DFT results

WTiSe5 (No. 107) was studied in PET-OMat-S (machine-learned potential), where its lowest ω_opt(Γ) (< 0 if imaginary) equals -66.93 cm-1.
Within PBEsol, AlAgCoTi (No. 99) (remark: doubtful) is found to have a mean Fermi velocity ⟨vF⟩ of 2.487 10⁵ m/s.
Al3P2As (I-4m2) was studied in PBEsol, where its bulk modulus equals 82 GPa.
Within PBE, Sn3Al2Mn2Sc4 (No. 72) is found to have a magnetic moment per atom of 0.0 μ_B/atom.
Within PBE, IrRu2TiO8 (No. 47) is found to have a D(E) averaged from about 0.4 eV below to about 0.4 eV above EF of 0.550 states/eV per atom, a spin polarisation near the Fermi level of -2.67 % and a highest spin moment of any atom of 0.103 μB.
vacancy-ordered double perovskite PtCs2Cl6 ((001) biaxial strain, ε = +1.5%) was studied in PBEsol, where its effective mass of electrons equals 0.84 m₀.
Cd2AgRh (No. 225) was studied in LDA, where its D(E) averaged from about 0.2 eV below to about 0.2 eV above EF equals 0.441 states/eV per atom and its mean Fermi velocity ⟨vF⟩ equals 7.339 10⁵ m/s.
Nb3SrBa2O9 (No. 123) was studied in r²SCAN, where its D(E) averaged from about 0.4 eV below to about 0.4 eV above EF equals 0.247 states/eV per atom.
Within LDA, TiNbPb2O6 (No. 123) is found to have a D(E) averaged from about 0.2 eV below to about 0.2 eV above EF of 0.229 states/eV per atom.
Within r²SCAN+D3(BJ), SnZnO2 (No. 99) is found to have a directional harmonic mean hole mass ⟨1/mh*⟩⁻¹ of 0.997 m₀.
GaIn3N3As (No. 156) ((11-20) biaxial strain, ε = -1%) was studied in PBEsol, where its energy relative to the unstrained structure equals 1.552 meV/atom and its half-trace of the in-plane stress tensor (compression negative) equals -1.706 GPa.
Ta2O5 (Pmm2) (+2.4% biaxial strain in the (001) plane) was studied in PBEsol, where its volume per atom equals 13 Å³ per atom. In experiments on unstrained Ta2O5 (Pmmm), the volume is 12.73 Å³/atom (diffraction).